tetragonal Al₂GeSe in I4̄2d, tetragonal
functional: LDA
calculated smallest valence-to-conduction band gap at the same k-point: 1.276 eV

tetragonal BSi₂As in I4̄2d, tetragonal
functional: HSE06
calculated smallest valence-to-conduction band gap at the same k-point: 0.656 eV

rhombohedral AuAgCl₆ in R3̄, rhombohedral
functional: r2SCAN
calculated smallest valence-to-conduction band gap at the same k-point: 0.570 eV

rhombohedral ordered MgSe₀.₅Te₀.₅ in R3̄m, rhombohedral, at 2 GPa
functional: r2SCAN
calculated smallest valence-to-conduction band gap at the same k-point: 1.982 eV

Rb2TlGaSe6 in Cm, on the lattice of K2TlGaSe6
functional: HSE06
calculated smallest valence-to-conduction band gap at the same k-point: 0.738 eV

monoclinic CsNaCdO₂ in C2/m, monoclinic
functional: HSE06
calculated smallest valence-to-conduction band gap at the same k-point: 2.690 eV

H2CdO2 in Cm
functional: evGW@r²SCAN
calculated smallest valence-to-conduction band gap at the same k-point: 4.656 eV

trigonal CaMg₂Bi₂ in P3̄m1, trigonal, +1.5% biaxial strain in the (0001) plane, other dimensions held
functional: SCAN0
calculated smallest valence-to-conduction band gap at the same k-point: 1.503 eV

rhombohedral ordered GaP₀.₄As₀.₄Sb₀.₂ in R3m, rhombohedral, +1% biaxial strain in the (10-10) plane, other dimensions held
functional: HSE06
calculated smallest valence-to-conduction band gap at the same k-point: 0.359 eV
total energy per atom referenced to zero strain: 2.569 meV per atom
mean biaxial stress (tension positive): 1.783 GPa

rhombohedral MgGeN₂ in R3m, rhombohedral, -0.5% uniaxial strain along [0001]
functional: rev-vdW-DF2
remark: doubtful: the gap is so narrow that the bands may be crossed or inverted
calculated smallest valence-to-conduction band gap at the same k-point: 0.140 eV
experiment: MgGeN2 (Pna21): band gap 4.28 eV (film, optical transmittance)

rhombohedral ordered Cd₀.₇₅Zn₀.₂₅S₀.₂₅Te₀.₇₅ in R3m, rhombohedral
functional: HSE06
calculated smallest valence-to-conduction band gap at the same k-point: 1.167 eV

tetragonal MgInAlTe₄ in I4̄, tetragonal, +2% uniaxial strain along [100]
functional: HSE06
calculated smallest valence-to-conduction band gap at the same k-point: 2.383 eV

Cd2HgMg2S5 in R3m
functional: HSE06
calculated smallest valence-to-conduction band gap at the same k-point: 1.913 eV
hole effective mass (harmonic mean over directions): 0.481 mₑ

monoclinic LaLuTa₂O₈ in C2, monoclinic
functional: PBE0-1/3
calculated smallest valence-to-conduction band gap at the same k-point: 7.471 eV

monoclinic CaGaH₅ in P2₁, monoclinic
functional: BLYP+D3(BJ)
calculated smallest valence-to-conduction band gap at the same k-point: 3.191 eV

rhombohedral Pb₃CdSnS₅ in R3m, rhombohedral, -1% uniaxial strain along [0001]
functional: RS-DDH
calculated smallest valence-to-conduction band gap at the same k-point: 0.610 eV

LiNbO3-type MgTiO₃ in R3c, rhombohedral, +1% uniaxial strain along [11-20]
functional: r2SCAN
calculated smallest valence-to-conduction band gap at the same k-point: 4.042 eV
experiment: unstrained MgTiO3 (R-3): band gap 3.7 eV (298 K)

CaMgSe2 in P4/mmm, -1.5% biaxial strain in the (100) plane, other dimensions held
functional: MN15-L
calculated smallest valence-to-conduction band gap at the same k-point: 2.693 eV

monoclinic Zn₃PI₃ in Pm, monoclinic
functional: DD-r²SCANH
calculated smallest valence-to-conduction band gap at the same k-point: 3.617 eV

monoclinic PbCd₃TeSSe₂ in Cm, monoclinic, on the lattice of PbZn3TeSSe2
functional: HSEsol
remark: doubtful: a control may not isolate what it is meant to, or may not be quite as described
calculated smallest valence-to-conduction band gap at the same k-point: 2.346 eV

Cs2GaScO4 in P2/m
functional: HSE06
calculated smallest valence-to-conduction band gap at the same k-point: 3.696 eV
hole effective mass (harmonic mean over directions): 0.932 mₑ
polycrystalline shear modulus in the Voigt-Reuss-Hill approximation: 45.60 GPa
E_Hill: 119.5 GPa
VRH Poisson's ratio: 0.311
longitudinal sound speed in the polycrystalline material: 5.251 km s⁻¹

KNaNb2O6 in Pm, -2.25% biaxial strain in the (001) plane, other dimensions held
functional: HSE06
calculated smallest valence-to-conduction band gap at the same k-point: 4.090 eV

tetragonal SnSSe in I4₁md, tetragonal, +1.5% uniaxial strain along [110], other dimensions held
functional: MGGAC
calculated smallest valence-to-conduction band gap at the same k-point: 1.603 eV

LaNaO2 in R-3m
functional: DD-r²SCANH
calculated smallest valence-to-conduction band gap at the same k-point: 4.505 eV